GGA-PBE predicts that Ti4Si3Ge (P2/m, No. 10) (+0.5% biaxial strain in the (001) plane) has a maximum first-shell Ge–neighbour separation r_max of 3.039 angstrom and an out-of-plane strain normal to (001) of -0.468 %. MACE-MPA-0 (machine-learned potential) gives Ni6BC2 (P-62m, No. 189) a heat of formation of 0.2 eV per atom. HSE06 gives cubic perovskite CaSnO3 a calculated E_gap of 3.0 eV. In the lab, CaSnO3 (Pnma) shows a band gap of 4.6 eV (powder, diffuse reflectance). GGA-PBEsol gives Ag3Ni3Sn2 (P4mm) a N(E) within ~0.2 eV of E_F of 0.615 states/eV per atom. MACE-MPA-0 (machine-learned potential) predicts that TiTaNb2Co8 (R3m, No. 160) (-3% biaxial strain in the (0001) plane) has an average volume per atom of 12 Å3/atom. MEAM (force field) gives dhcp Pd (P63/mmc) (+1% biaxial strain in the (0001) plane) an average volume per atom of 15 Å3/atom. Experimentally, unstrained Pd (Fm-3m) has a volume of 14.71 Å³/atom (diffraction). GGA-PBE predicts that Al2AsSb (R3m) (+2.4% biaxial strain in the (10-10) plane, other dimensions held) has a wavenumber of the lowest-lying optical phonon at the Brillouin zone centre (negative if imaginary) of 63.00 1/cm. PBE+D3(BJ) predicts that ZnSn3O4 (P4mm, No. 99) (on the lattice of CdSn3O4) has a hole effective mass (harmonic mean over directions) of 1.050 m0. r²SCAN gives Pb8Se7Te (C2/m, No. 12) (+2% biaxial strain in the (100) plane) an average volume per atom of 31 Å3/atom. GGA-PBEsol predicts that defect chalcopyrite ZnGa2S4 (I-4, No. 82) has an electron effective mass m* of 0.22 m0. HSE06@PBE predicts that 3C-SiC (F-43m) (+0.5% biaxial strain in the (001) plane) has a calculated E_gap of 2.2 eV. As measured, unstrained SiC (3C, F-43m) has a band gap of 2.42 eV (indirect, cryogenic temperature). GGA-PBE predicts that a 2D sheet of W2S3Se (remark: doubtful) has a conduction band minimum below the vacuum level of 4.0 eV. GGA-PBEsol gives Ba2AgO6I (Fm-3m, No. 225) an average volume per atom of 15 Å3/atom. AM05 predicts that Ti2HfCN2 (I4/mmm, No. 139) (remark: doubtful: it includes the strain energy of another functional's geometry) has a heat of formation of -1.7 eV per atom. PBE+D3(BJ) predicts that WMo3S8 (Pmm2) (-3% biaxial strain in the (010) plane) has a ΔE vs. the undeformed cell of 30.46 meV/atom and a ⟨σ_∥⟩ (tension positive) of -9.666 GPa. LDA predicts that CrPdOSe (Cm, No. 8) (+2.25% shear strain between [010] and [100]) has a N(E) within ~0.4 eV of E_F of 0.641 states/eV per atom, a maximum site-projected spin moment of 1.946 μ_B, a ΔE vs. the undeformed cell of 0.852 meV/atom and a shearing stress (τ) of 0.893 GPa.